| Formula | Symmetry | System | Method | Remark | Bulk modulus B0 [GPa] | measured |
|---|---|---|---|---|---|---|
| Cs2HgCl4 | #62 | - | DFT-LDA | - | 14 | - |
| famatinite-type Cu3SbSe4 | - | - | AM05 | - | 66 | - |
| 2H-SnS2 | - | geometry from r2SCAN plus rVV10 nonlocal correlation | RPA | Reuss's bound; only a stand-in for this quantity | 24 | bulk modulus = 27.9 GPa |
| skutterudite CoAs3 | - | - | BLYP | - | 93 | bulk modulus = 101 GPa (skutterudite) |
| chalcopyrite CuGaS2 | #122 | - | DFT (PBEsol) | - | 88 | bulk modulus = 97 GPa |
| BIBO (BiB3O6) | - | - | rev-vdW-DF2 | - | 47 | bulk modulus = 38 GPa (high-pressure powder XRD) |
| antifluorite Li2O | - | - | PET-OMAD, Reuss's bound at 300 K, on a structure that the potential relaxed and DFT didn't | - | 72 | bulk modulus = 90 GPa (anti-fluorite) |
| AlB2-type MgB2 | #191 | - | PET-MAD, Reuss's bound at 300 K, on a structure that the potential relaxed and DFT didn't | - | 93 | bulk modulus = 147.2 GPa |
| YbAgGe | #189 | - | RPBE | - | 58 | - |
| AlO(OH) | #31 | - | RPBE | - | 122 | bulk modulus = 162.9 GPa (single crystal, Brillouin scattering) |
| rock salt CaSe | #225 | geometry from r2SCAN plus rVV10 nonlocal correlation | RPA | - | 53 | bulk modulus = 51 GPa (equation of state) |
| MgIn2S4 | #74 | - | vdW-DF-cx | - | 71 | - |
| cubic GaP | - | - | PET-OMAD, Reuss's bound at 300 K, on a structure that the potential relaxed and DFT didn't | - | 77 | bulk modulus = 88 GPa (zincblende) |
| InVO4 | #63 | - | DFT (PBE) | - | 78 | bulk modulus = 69 GPa (CrVO4-type) |
| orthorhombic LaGaO3 | - | - | r2SCANh | - | 186 | bulk modulus = 172 GPa (isothermal equation of state from diffraction to 2.2 GPa) |
| triclinic CuWO4 | - | - | BLYP | - | 58 | bulk modulus = 139 GPa |